crystal; space group; system; theory; remark; result; measured
SiC7; P-43m; -; DFT-HSE06; -; "computed widest gap in the density of states around E_F 3.758 eV; computed occupied-unoccupied gap 3.758 eV"; -
WSeTe; -; freestanding sheet; DFT-PBEsol; -; electron affinity 3.44 eV; -
zinc-blende ZnS; -; N dopant on a S site (NS), 6.25% N-doped; DFT-PBE; -; "computed widest gap in the density of states around E_F 1.920 eV; computed occupied-unoccupied gap 0.000 eV"; undoped ZnS (cubic, F-43m): band gap = 3.8 eV (single crystal)
OsSe2; -; (001)-cut slab, thickness ≈ 9 Å, Te substituted for the outermost Se; DFT-PBEsol; -; "mean nearest-neighbor separation 2.422 Å; out-of-plane distance between the outermost atoms 7.892 Å; nearest-neighbor distance between a substituted site and the rest of the film 2.560 Å"; -
NaLiAg2Cl4; Pmm2; -; WC; doubtful: it includes the strain energy of another functional's geometry; enthalpy of formation -1.12 eV atom⁻¹; -
Si2CGe(11-20) slab; R3m; 6.6 Å thin film; revPBE+D3(BJ); -; work function Φ 4.40 eV; -
ordered In0.25Ga0.75N; P-43m; -; GFN1-xTB (tight binding); -; volume per atom 13.8 Å³ per atom; -
WSSe; P-6m2; neutral Se vacancy, 24-atom cell; DFT (LDA); -; "computed widest gap in the density of states around E_F 0.638 eV; computed occupied-unoccupied gap 0.638 eV"; WSSe (P3m1): optical gap = 1.9 eV (film, 1 layer, 0 K, photoluminescence)
CrB; -; (001)-cut slab, thickness ≈ 9 Å, Mo substituted for the outermost Cr; DFT-PBEsol; -; work function Φ 4.32 eV; -
HfTiN(010) slab; Cmmm; 3.7 Å thin film; DFT-r2SCAN; -; work function Φ 3.77 eV; -
Al3PAs2; I-4m2; Sn substituting for Al (next to 4 As), 1 in 15; DFT-r2SCAN; -; "lattice constant a 3.969 Å; c lattice constant 16.96 Å; average distance from the dopant site to its 4 nearest neighbors 2.599 Å; volumetric strain based on volume per atom 1.071 %"; -
CoFe(100) slab; Cmmm; 9.7 Å thin film; PET-OMat-S (machine-learned potential); -; γ_surf 2.67 J m⁻²; -
body-centered cubic Mo(111) slab; -; 5.5 Å thin film; spline MEAM (force field); -; γ_surf 3.18 J m⁻²; Mo (Im-3m): mean surface energy = 1.96 J/m² (at melting point)
face-centered cubic Ni(111) slab; -; 9.9 Å thin film; DFT-PBE; -; magnetic moment per atom 0.64 Bohr magnetons per atom; -
MoAl5; P-1; Ge dopant on an Al site (GeAl) (next to 9 Al and 3 Mo), 1 out of 30; r2SCAN+D3(BJ)-ATM; doubtful: it includes the strain energy of another functional's geometry; substitution energy 0.98 eV; -
ordered Ta0.5Nb0.5N; Cmc21; -; DFT-PBEsol; -; min. optical phonon freq. at Γ (imag. as negative) 187.1 cm-1; -